Simulation summary

InN$_3$Y$_2$ (space group P$\bar{3}$m1, no. 164) was studied in LDA, where its bulk modulus equals 183 GPa.
CdO$_2$Pd (space group P4/mmm, no. 123) was studied in MACE-MPA-0 (machine-learned potential), where its bulk modulus equals 148 GPa.
Within PET-OMat-S (machine-learned potential), cinnabar (mercury sulfide) (space group P3$_2$21, no. 154) is found to have a bulk modulus of 8 GPa. Experimentally, it has a bulk modulus of 19.4 GPa (cinnabar, powder, compressibility data).
Within PET-MAD-S 1.6 (machine-learned potential), ordered Hf$_{0.5}$Ti$_{0.5}$Ge (space group P2$_1$/m, no. 11) is found to have a bulk modulus of 119 GPa.